When NaGaGe2O6 (C2/c) is measured, a = 9.928, b = 8.855, c = 5.468 Å (single crystal, 293 K, single-crystal X-ray diffraction, on the paper's own axes). At the DFT-PBEsol level, NaGaGe2O6 (C2/c) shows a density of 4.823 g/cm^3, a mean NN distance of 1.831 Å, an a-axis length of 9.981 Å, a lattice parameter b of 8.818 Å, a c of 5.482 Å and a lattice parameter β (conventional cell) of 107.6 °. According to DFT (r2SCAN), an isolated sheet of AlBP₂ (remark: doubtful: it includes the strain energy of another functional's geometry) has an E_mix (reference: BP and AlP sheets of the same type) of 219.4 meV atom⁻¹. At the DFT (r2SCAN) level, TiPI (P3m1, No. 156) (remark: doubtful: it includes the strain energy of another functional's geometry) shows an E_f of -0.75 eV/atom. Experimentally, ZnTe (F-43m) has a = 6.1 Å (300 K) and a density of 5.641 g/cm³ (sphalerite type, 298 K, X-ray diffraction). According to DFT-PBE, ZnTe (F-43m) has an a-axis length of 6.180 Å, a density of 5.432 g/cm^3, a mean NN distance of 2.676 Å and a mean nearest-neighbour (NN) distance of tellurium for a coordination number of 4 of 2.676 Å. According to HSE06@PBE, the (010) face of SnGeSTe (Cm, No. 8) (d_slab = 8.4 Å) has an E_vac − E_VBM of 5.03 eV. At the B3LYP level, Sc₂AlInN₄ (Pmmm, No. 47) shows a calculated E_g of 2.42 eV. According to MACE-MPA-0 (machine-learned potential), the (110) face of MnFeNi₂ (Pmmm, No. 47) (d_slab = 4.2 Å) has an E_surf of 1.77 J/m2. According to PET-OMat-S+D3(BJ) (machine-learned potential), CaCdBr₄ (P2/m, No. 10) has a mean atomic volume of 30.5 Å^3/atom. According to r²SCAN+D3(BJ), an isolated sheet of InSbSTe₂ (R3m, No. 160) (2L) has an energy of cleavage of 0.37 J/m2. According to DFT-PBEsol, InGaAsP (I212121) has an E_f of -0.26 eV/atom. At the DFT (r2SCAN) level, PbGeCSi (P3m1, No. 156) shows a density of electronic states g(E) within roughly 0.2 eV on either side of the Fermi level of 0.083 states/eV per atom. According to DFT-PBE, the (110) face of Ta₂MoCo (Fm3̄m, No. 225) (d_slab = 6.7 Å) has an electron work function of 4.60 eV. According to DFT (LDA), an isolated sheet of NiBr₂ (nickelous bromide) (R3̄m, No. 166) (2L) has a largest single-site spin moment (m_max) of 1.307 μ_B. At the DFT-PBE level, the (001) surface of CrB-type VB (Cmcm) (5.9 Å film) shows a mean NN distance of 1.965 Å, a vertical distance between the film's topmost and bottommost nuclei of 4.361 Å and a shortest interatomic distance of 1.742 Å. At the DFT-PBEsol level, Sc₂AlGaO₆ (R3, No. 146) shows a density of 4.532 g/cm^3, a mean NN distance of 1.957 Å, a mean nearest-neighbour (NN) distance of gallium for a coordination number of 6 of 2.038 Å and a mean nearest-neighbour (NN) distance of aluminum for a coordination number of 6 of 1.943 Å. According to GFN1-xTB (tight binding), ZrGeSi₄N₈ (P1, No. 1) has a bulk modulus B of 159 GPa. According to DFT (r2SCAN), In₃Ga₂AlAs₃N₃ (P3m1, No. 156) (remark: doubtful: it includes the strain energy of another functional's geometry) has an enthalpy of mixing ΔH_mix from the P3m1 end members In₃Ga₂AlAs₆ and In₃Ga₂AlN₆ of 256.9 meV atom⁻¹. According to DFT (r2SCAN), the (0001) face of CO₂ (carbon dioxide) (P3₁21, No. 152) (d_slab = 4.6 Å) (remark: doubtful: it includes the strain energy of another functional's geometry) has an E_surf of -0.82 J/m2. In the lab, LiAg (CsCl type, Pm-3m) shows a density of 5.99 g/cm³. According to DFT-PBE, LiAg (R3̄m, No. 166) has an a-axis length of 4.494 Å, a c of 5.502 Å, a density of 5.942 g/cm^3, a mean NN distance of 2.751 Å and a mean nearest-neighbour (NN) distance of lithium for a coordination number of 8 of 2.752 Å. At the DFT (LDA) level, lead at the gallium position (Pb_{Ga}) (site 2 of 3) in ordered Ga₁.₅Al₀.₅S₃ (R3, No. 146) (1 out of 9) (remark: doubtful) shows a net magnetic moment of the simulation cell (spin only) of 0.250 μ_B and a largest single-site spin moment (m_max) of 0.029 μ_B. According to PET-OMAD-S (machine-learned potential), the (112̄0) face of InAlNSb (P3m1, No. 156) (d_slab = 9.7 Å) has an E_surf of 0.18 J/m2. According to DFT (r2SCAN), the (010) surface of NiAuSn8 (C222) (11.6 Å film) (remark: doubtful) has a density of electronic states g(E) within roughly 0.2 eV on either side of the Fermi level of 0.433 states/eV per atom. At the rev-vdW-DF2 level, an isolated sheet of WTe₂ (tungsten(IV) telluride) (Pmn2₁, No. 31) (1 ML) shows a density of electronic states g(E) within roughly 0.2 eV on either side of the Fermi level of 0.166 states/eV per atom. According to DFT-PBE, the (112̄0) face of GaAlNP (P3m1, No. 156) (d_slab = 7.0 Å) (remark: doubtful: it includes the strain energy of another functional's geometry) has an E_surf of 0.38 J/m2.